Simulation summary

According to r²SCAN+rVV10, CaCu5-type LaNi5 has a magnetic moment per atom of 0.29 μB/atom. According to r²SCANh, alpha-GeSe (space group Pnma, #62) has a computed smallest direct gap of 1.53 eV. When it is measured, the smallest direct gap is 1.21 eV (orthorhombic layered, 300 K, photoreflectance). According to PBE+D3, rock-salt TaC (space group Fm-3m, #225) has a K0 of 341 GPa. Experimentally, it has a bulk modulus of 330 GPa. According to vdW-DF2, nickelphosphide (Ni3P) has a magnetic moment per atom of 0.00 μB/atom. According to BLYP, BaMgF4 (space group Cmc21, #36) has a computed smallest direct gap of 6.92 eV. Experimentally, it has an optical gap of 9.5 eV (absorption onset from transmission and excitation spectra). At the revPBE+D3 level, Bi12GeO20 (space group I23, #197) shows an aggregate shear modulus of 34.7 GPa, an E (polycrystalline average) of 87.4 GPa, an isotropic Poisson ratio ν of 0.258, an elastic stiffness c11 of 126 GPa, an elastic stiffness c12 of 27.4 GPa and an elastic stiffness c13 of 27.4 GPa. Experiment gives it a shear modulus of 32 GPa, a Young's modulus of 82 GPa, a Poisson's ratio of 0.28, a C11 of 128 GPa (point group 23, single crystal) and a C12 of 30.5 GPa (point group 23, single crystal). At the PBE level, sulvanite Cu3NbS4 shows an atomic volume of 21.3 A^3/atom. Experiment gives it a volume of 20.80 Å³/atom (294 K, diffraction). According to LAK, RbPSe6 (space group Pca21, #29) has a cell length a of 12.021 Å, a cell parameter along the b axis of 7.001 Å and a length of lattice vector c of 11.978 Å. In the lab, it shows a = 11.776, b = 6.858, c = 11.46 Å (293 K, diffraction, on the paper's own axes). At the PBE0 level, FeGe(OH)6 (space group P1, #1) shows a K0 of 79 GPa. In the lab, FeGe(OH)6 (tetragonal stottite, P42/n) shows a bulk modulus of 78.4 GPa (single crystal, 300 K, high-pressure single-crystal X-ray diffraction). At the MS2 level, PtS (space group P42/mmc) shows a computed band gap of 0.71 eV. In experiments on it, the band gap is 0.64 eV (tetragonal, B17, polycrystal, thermal gap, p-type). According to HSE06+D3, W (space group Im-3m, #229) has an aggregate shear modulus of 194 GPa, an E (polycrystalline average) of 492 GPa, an isotropic Poisson ratio ν of 0.270, an elastic stiffness c11 of 638 GPa, an elastic stiffness c12 of 216 GPa and an elastic stiffness c13 of 216 GPa. In experiments on it, the shear modulus is 150 GPa (approximate), the Young's modulus is 407 GPa (bcc, 298 K), the Poisson's ratio is 0.28 (bulk), the C11 is 501 GPa (bcc, single crystal, 298 K) and the C12 is 205.8 GPa (single crystal, 293 K, ultrasonic). At the r²SCANh level, CaZn2 (space group Imma, #74) shows a K0 of 49 GPa. According to rVV10, Cs2AgF4 (space group Cmce, #64) (remark: in its own antiferromagnetic order) has a magnetic moment per atom of 0.00 μB/atom. Experiment gives it a saturation moment per atom of 0.1143 μB (K2NiF4-type layered perovskite, powder, 5 K, field-magnetization scan). According to PBEsol, Sm-211 (BaSm2CuO5) (remark: in its own antiferromagnetic order; 4f moments left out) has a magnetic moment per atom of 0.00 μB/atom. At the MS2 level, K (space group Im-3m, #229) shows a cell length a of 5.292 Å. Measurements on it find a = 5.33 Å (bcc, 300 K). According to RPBE, alpha-SnSe (space group Pnma) has a ΔEf of -0.38 eV per atom. Experiment gives SnSe (Pnma) a formation enthalpy of -21.5 kcal/mol (298 K).